DFT results

ordered MgSn0.5Ge0.5O3 [R3, rhombohedral] (in the unit cell of Mg2TiGeO6) was studied in HSE, where its calculated minimum direct band gap equals 5.240 eV. ScAl2N3 [Cm, monoclinic] (in the unit cell of GaAl2N3) was studied in GLLB-SC, where its calculated minimum direct band gap equals 6.300 eV. Within GGA-PBEsol, Nb2SiAs [P63/mmc, hexagonal] is found to have an average volume per atom of 17.1 A^3/atom. fluorite-type CoSi2 [Fm-3m] (+0.5% biaxial strain in the (001) plane) was studied in DFT-LDA, where its average volume per atom equals 12.3 A^3/atom. Experimentally, unstrained CoSi2 (Fm-3m) has a volume of 12.87 Å³/atom (diffraction).